Calculations on L11 PtCu(01-12) surface [R-3m, no. 166] (top layer PtCu, then PtCu) with DFT (r2SCAN) yield an average surface stress (f_xx + f_yy)/2 (positive in tension) of 3.0 N/m.
With hybrid DFT (HSE06), we obtain for a pair made of the oxygen vacancy and gallium on the zinc site in InGaZnO4 (indium gallium zinc oxide) [P2/m, no. 10] (an ordered alloy) a total magnetization for charge state q = +3 of 0 μ_B and a total magnetization for charge state q = +1 of 0 μ_B.
With hybrid DFT (HSE06), we obtain for N on O's site in Y(SeO3)F [P21/m] (site 2e at 0.08 0.25 0.48) a (1+/0) defect level above the top of the valence band of 2.05 eV, a (1+/0) defect level below the bottom of the conduction band of 3.44 eV, a (0/1−) defect level above the top of the valence band of 2.46 eV and a (0/1−) defect level below the bottom of the conduction band of 3.04 eV.
With hybrid DFT (HSE06), we obtain for substitutional sulfur on the nitrogen site in Ti3O3N2 [Cmcm, no. 63] (remark: further charges may be stable) a (1+/0) defect level above the top of the valence band of 2.72 eV and a (1+/0) defect level below the bottom of the conduction band of 0.01 eV.
Calculations on a random mixed crystal of BeS0.631Se0.369 [F-43m, no. 216] with DFT (r2SCAN) yield an avg. NN spacing (Be–S) of 2.12 Å and an avg. NN spacing (Be–Se) of 2.21 Å.
Calculations on the (010) face of bonshtedtite (sodium iron carbonate phosphate) (top layer half a layer of Na, then O) with r2SCAN+U yield a calculated energy gap at the surface of 2.74 eV.
Calculations on a neutral Mg vacancy in MgZnTeSe [R3m] (Mg-rich) with r2SCAN+rVV10 yield an E_f (unrelaxed) of 4.88 eV and a change in total magnetic moment of 0.0 μ_B.
With DFT (r2SCAN), we obtain for the (120) surface of Li2CdSiO4 [Pmn21] (ending in Li over CdO, O and LiO2) a specific surface energy of 0.76 J/m^2.
With DFT (r2SCAN), we obtain for Sr2SnS5(041) surface [P2_12_12, no. 18] (top layer 2 S (out of SnS5), then Sr4S3, 2 S, SnS3 (out of SnS5) and Sn, from the bulk band edges) a VBM depth below vacuum of 5.56 eV.
With DFT (r2SCAN), we obtain for the (110) surface of Ta2W [I4/mmm] (ending in Ta2W over Ta2W) an average surface stress (f_xx + f_yy)/2 (positive in tension) of 3.4 N/m.
Calculations on the copper vacancy in Cu2BeSiSe4 [I-42m, no. 121] with DD-RSH-CAM yield a (0/1−) defect level above the top of the valence band of 0.08 eV and a (0/1−) defect level below the bottom of the conduction band of 2.02 eV.
Calculations on the silver vacancy in 2H-silver aluminium oxide (in equilibrium with the phases into which the crystal would decompose) with r2SCAN with HSE06 band edges yield a formation energy for E_F in the middle of the band gap of 0.86 eV.
With r2SCAN+rVV10, we obtain for CrZr3S8 [R-3m, no. 166] an exfoliation energy of 17.5 meV/Å^2, an exfoliation energy of 66 meV atom⁻¹, an exfoliation energy from a more stable stacking of 20.3 meV/Å^2, a single-layer electronic density of states at the Fermi energy of 0.30 per eV per atom and a Φ_monolayer of 6.85 eV.
With hybrid DFT (HSE06), we obtain for a random alloy of Pt0.952Mo0.048S2 [P-3m1] a calculated energy gap of 1.09 eV.
With hybrid DFT (HSE06), we obtain for substitutional magnesium on the yttrium site in Sr2YAg5S6 [C2/m, no. 12] a (0/1−) defect level above the top of the valence band of 0.06 eV and a (0/1−) defect level below the bottom of the conduction band of 2.23 eV.
With r2SCAN with HSE06 band edges, we obtain for a hydrogen interstitial defect in BaSc2Si3O10 [P2_1/m, no. 11] (in the growth that favours it most) a formation energy for E_F in the middle of the band gap of 1.44 eV.
With r2SCAN+rVV10, we obtain for wurtzite-stannite Ag2HgSnSe4(100) surface (top layer Ag (out of AgSe), then Se (out of AgSe) and HgSnSe2) an outward shift δz of outer Ag atoms with respect to mid-slab of -1.33 Å.
With DFT (r2SCAN), we obtain for the (111) surface of Fe3PtN [Pm-3m] (ending in N over Fe3Pt) a work function of 5.71 eV.
Calculations on La4Ge3(110) surface [I-43d, no. 220] (top layer Ge, then LaGe) with DFT (r2SCAN) yield a work function of 3.74 eV.
With hybrid DFT (HSE06), we obtain for the phosphorus vacancy in ordered Rb0.5Na0.5ZnP [P-3m1, no. 164] (remark: further charges may be stable) a (2+/1+) defect level above the top of the valence band of 0.25 eV, a (2+/1+) defect level below the bottom of the conduction band of 1.36 eV, a (1+/0) defect level above the top of the valence band of 1.28 eV, a (1+/0) defect level below the bottom of the conduction band of 0.33 eV, a (0/2−) defect level above the top of the valence band of 1.30 eV and a (0/2−) defect level below the bottom of the conduction band of 0.31 eV.
With PBE0, we obtain for Al on La's site next to N on O's site in hexagonal La2O3 [P-3m1] an E_bind (positive if bound) for Al_La^0 + N_O^1- -> (Al_La-N_O)^1- of 0.19 eV.
Calculations on substitutional lithium on the strontium site in Sr2BiV3O11 [P-1, no. 2] (site 2i at 0.16 0.61 0.86, in the growth that favours it most) with r2SCAN with HSE06 band edges (remark: further charges may be stable) yield a defect formation energy ΔH_D,q (q = +1, E_F = E_V) of 0.78 eV and a defect formation energy ΔH_D,q (q = -1, E_F = E_V) of 2.67 eV.
Calculations on Al on Zn's site in Zn3Te2Se [Cc] (site 4a at 0 0.08 0) with r2SCAN+rVV10 with HSE06 band edges yield a (1+/0) defect level above the top of the valence band of 2.21 eV and a (1+/0) defect level below the bottom of the conduction band of 0.02 eV.
With r2SCAN with HSE06 band edges, we obtain for substitutional beryllium on the boron site in chalcopyrite CuBSe2 [I-42d, no. 122] a (0/1−) defect level above the top of the valence band of 0.07 eV and a (0/1−) defect level below the bottom of the conduction band of 2.33 eV.
Calculations on substitutional potassium on the carbon site in 4H-carborundum (site 2b at 1/3 2/3 0.44, in the growth that favours it most) with r2SCAN with HSE06 band edges (remark: further charges may be stable) yield a defect formation energy ΔH_D,q (q = -3, E_F = E_V) of 21.46 eV.
With r2SCAN+rVV10 with HSE06 band edges, we obtain for SrCuSb [P6_3/mmc, no. 194] a p-type doping limit above the VBM of -2.18 eV and an n-type doping limit below the CBM of 0.33 eV.
With PBE0, we obtain for Ba on Hf's site next to Mg on Hf's site in monoclinic HfO2 [P21/c] a metastable (3−/4−) defect level above the top of the valence band of 3.02 eV.
With DFT (r2SCAN), we obtain for Ti4NiC2(010) surface [Cmcm, no. 63] (top layer half a layer of Ti, then Ti) a specific surface energy of 2.87 J/m^2.
With DFT (r2SCAN), we obtain for cubic barium metastannate a volume per atom of 14.1 Å^3/atom. In experiments on BaSnO3 (Pm-3m), the volume is 13.87 Å³/atom (diffraction).
With DFT (r2SCAN), we obtain for Fe3Ir(110) surface [Fm-3m, no. 225] (top layer Fe3Ir, then Fe3Ir) a work function of 4.90 eV.
With DFT (r2SCAN), we obtain for NiRu3Al4(010) surface [Pmmm, no. 47] (top layer Ru2Al2, then NiRuAl2) a work function of 4.81 eV.
Calculations on ordered Hf0.25Ti0.75C(110) surface [Pm-3m, no. 221] (top layer half a layer of Ti2C2, then HfTiC2) with DFT (r2SCAN) yield a specific surface energy of 2.73 J/m^2.